Compound	Space group	System	Functional	Remark	Result	lab value
intermetallic AgNi8In3	#160	+0.5% (10-10) biaxial strain	PET-OMat-S (machine-learned potential)	-	energy relative to the unstrained structure 0.368 meV per atom; average in-plane normal stress (+ tensile, − compressive) 0.859 GPa	-
ZrRuCoGe	P42/mmc	-	RPA@PBEsol	doubtful: it includes the strain energy of another functional's geometry	energy relative to the ordered F-43m structure -21.83 meV per atom	-
hafnium zirconium tantalum oxide (Hf2ZrTaO8)	#25	-	PBEsol	-	density of states within about 0.4 eV of the Fermi energy 0.383 states/eV per atom	-
UPS	#129	-	HSE06	-	theoretical E_gap 0.00 eV	band gap 0 eV (a metal, no gap)
lead beryllium zinc telluride (PbBeZn2Te4)	#156	-	LDA	-	mean atomic volume 28.6 Å³ per atom	-
zinc gallium tin arsenide (ZnGaSnAs3)	#44	-	PET-OMAD-S (machine-learned potential)	-	mean atomic volume 24.3 Å³ per atom	-
Sn2CrTe2F2	#115	+4.5% (001) biaxial strain	r²SCAN	not the ground state	lattice parameter along the a axis 4.245 Å; unit-cell parameter c 9.349 Å; ρ_calc 5.742 g/cm3; nearest-neighbor distance averaged over all atoms 2.625 Å; distance from tin to the closest atom in its first coordination shell 2.534 Å; maximum distance from Sn to its first-shell neighbors 2.534 Å	-
Sc4Se	Cmce	-	r²SCAN	-	theoretical E_gap 0.00 eV	-